Task: estimate the DFT-PBEsol result for MoGeO4 (Cmmm, No. 65) (remark: doubtful: it includes the strain energy of another functional's geometry).
Answer: ΔH_f -1.79 eV atom⁻¹

Q: What does PET-MAD-S 1.6 (machine-learned potential) give for Zr3Mo2N5 (R-3m) (at 6 GPa)?
A: The cell volume per atom is 11.0 Å³/atom.

Task: estimate the DFT-PBEsol result for Sr2ScNbO6 (Amm2, No. 38).
Answer: CBM effective mass 1.11 mₑ

Q: What does DFT-PBE give for rhombohedral BaTiO3 (R3m) (-1% uniaxial strain along [0001])?
A: The theoretical band gap is 2.50 eV.
Experimentally, unstrained BaTiO3 (tetragonal, P4mm) has a band gap of 3.3 eV.

Q: What does DFT-PBE give for alpha-Na2CO3 (+1.5% (0001) biaxial strain)?
A: The CBM effective mass is 0.61 mₑ.

Task: estimate the DFT (LDA) result for PbGeO2 (Cmc2_1, No. 36).
Answer: CBM effective mass 0.32 mₑ

Q: What does GFN1-xTB (tight binding) give for C (Fmmm, No. 69) (+1.5% [010]/[001] shear strain)?
A: The total energy per atom referenced to zero strain is -0.004 meV atom⁻¹ and the τ_shear is -0.010 GPa.

Task: estimate the PET-OMAD-S (machine-learned potential) result for BiP (R3m, No. 160).
Answer: cell volume per atom 24.9 Å³/atom

Task: estimate the MACE-MPA-0 (machine-learned potential) result for CuNiS2 (P-6m2, No. 187).
Answer: cell volume per atom 16.2 Å³/atom

Task: estimate the DFT-PBEsol result for rock-salt YSe (pressurized to 2 GPa).
Answer: unit-cell parameter a 5.650 angstrom, ρ 6.181 g/cc, mean nearest-neighbour (NN) spacing 2.825 angstrom, minimum first-shell distance around Se 2.825 angstrom, longest Se–X distance (X = first-shell neighbor) 2.825 angstrom and volume change -2.167 %
Experimentally, YSe (Fm-3m) at ambient pressure has a = 5.703 Å (diffraction).

Task: estimate the SevenNet-l3i5 (machine-learned potential) result for V4CN3 (P3m1) (at 3 GPa).
Answer: cell volume per atom 10.8 Å³/atom

Task: estimate the rev-vdW-DF2+U result for RbNiCl3 (P63/mmc) (-2.25% biaxial strain in the (0001) plane) (remark: doubtful).
Answer: hole effective mass (harmonic mean over directions) 1.278 mₑ

Task: estimate the PBE+D3(BJ) result for rhombohedral InSe.
Answer: cell volume per atom 29.3 Å³/atom

Task: estimate the DFT-r2SCAN result for YNiF6 (P4_2/mcm, No. 132).
Answer: maximum local spin moment 2.230 μ_B

Task: estimate the DFT-PBE result for Ba2FeNbO6 (P4/mmm, No. 123) (-1.5% (001) biaxial strain).
Answer: strain perpendicular to the (001) plane 1.797 %

Q: What does rSCAN give for Cu2GaAlO4 (P-3m1, No. 164) (using the Cu2InAlO4 cell parameters)?
A: The CBM effective mass is 0.50 mₑ.

Q: What does LAK give for PtNi3Ge4 (P4/mmm)?
A: The ΔH_f is 0.12 eV atom⁻¹.

Task: estimate the PBE+D3(BJ) result for AlB3N3As (Pmm2).
Answer: cell volume per atom 17.5 Å³/atom

Q: What does DFT-r2SCAN give for CdTe?
A: The theoretical band gap is 1.16 eV.
Experimentally, CdTe (F-43m) has a band gap of 1.5 eV (sphalerite, at Γ).

Task: estimate the GFN1-xTB (tight binding) result for In6P5As (P-4m2, No. 115).
Answer: elastic tensor component C44 29.18 GPa

Q: What does DFT-PBEsol give for Ba10InAl10Bi (Pmm2, No. 25) (+0.8% (001) biaxial strain)?
A: The cell volume per atom is 31.6 Å³/atom.

Task: estimate the SevenNet-l3i5 (machine-learned potential) result for alpha-Ga2O3 (pressurized to 2 GPa).
Answer: cell volume per atom 10.0 Å³/atom
In experiments on Ga2O3 (C2/m) at ambient pressure, the volume is 10.44 Å³/atom (273 K, diffraction).

Task: estimate the DFT-r2SCAN result for HfCrCSi (R3m, No. 160) (pressurized to 6 GPa).
Answer: DOS near E_F (about ±0.2 eV) 0.444 states/eV per atom and mean Fermi velocity ⟨v_F⟩ 2.436 10⁵ m/s

Task: estimate the DFT-PBE result for corundum-type In2S3 (+2.4% (0001) biaxial strain, out-of-plane dimension fixed).
Answer: lowest optical-branch frequency at the BZ center (negative for an imaginary mode) 56.52 cm⁻¹

Task: estimate the DFT-PBEsol result for AuScSe2 (P3m1, No. 156) (+2.4% (11-20) biaxial strain).
Answer: unit-cell parameter a 4.332 angstrom, length of lattice vector c 6.351 angstrom, ρ 6.584 g/cc, mean nearest-neighbour (NN) spacing 2.588 angstrom, minimum first-shell distance around Se 2.547 angstrom and longest Se–X distance (X = first-shell neighbor) 2.663 angstrom

Task: estimate the DFT-r2SCAN result for a 2D sheet of BiIn3Se2Te4 (remark: doubtful).
Answer: ionization potential (IP) 5.70 eV

Q: What does PET-OMat-S (machine-learned potential) give for Pb6Sn2Se3Te5 (Amm2, No. 38)?
A: The ΔH_f is -0.43 eV atom⁻¹.

Task: estimate the DFT-PBE result for Ho2O2Te (P-3m1, No. 164).
Answer: net magnetic moment μ 1.53 μB/atom

Q: What does DFT (LDA) give for MgCdZn2O4 (Pmm2)?
A: The bulk modulus B_0 is 140 GPa.

Task: estimate the DFT-PBE result for LuDyFe4 (F-43m, No. 216).
Answer: DOS near E_F (about ±0.2 eV) 1.908 states/eV per atom, DOS spin polarization near E_F 55.44 % and maximum local spin moment 5.101 μ_B

Task: estimate the MACE-MPA-0 (machine-learned potential) result for AlB2P2As (P3m1, No. 156).
Answer: G_VRH 50.16 GPa, VRH Young's modulus 128.7 GPa, elastic tensor component C11 165.5 GPa, elastic tensor component C12 56.35 GPa, elastic tensor component C13 59.71 GPa and elastic tensor component C33 214.5 GPa

Task: estimate the PBE+U result for Cs4HgNi3F12 (Cmmm).
Answer: cell volume per atom 16.5 Å³/atom